formula	symmetry	case	functional	result	lab value
Y7Cu16TaO32	#5	-	r2SCAN+U	shear modulus 73 GPa; Young's modulus 193 GPa	-
reedmergnerite (NaSi3BO8)	-	-	r2SCAN+rVV10	bulk modulus 78 GPa	bulk modulus = 69.8 GPa (triclinic feldspar, B ordered in T1o, single crystal, 300 K, high-pressure single-crystal X-ray diffraction)
CaCoSi2(120) slab	#57	no spin	r2SCAN	surface energy 1.32 J/m2	-
manganese thiocyanate(111) slab	#12	-	r2SCAN+rVV10	surface energy 0.20 J/m2	-
orthorhombic TaNi3	-	-	r2SCAN	volume 12.0 Å³/atom	volume = 12.34 Å³/atom (diffraction)
ThSiS4	#122	-	PBEsol	density 4.64 g/cm³; energy above competing phases 48 meV/atom	-
W3Cu2SiC(311) slab	#227	-	r2SCAN	surface energy 3.01 J/m2	-
AgTa3V2O13	#167	-	PBEsol	magnetic moment 0.00 μB/atom	-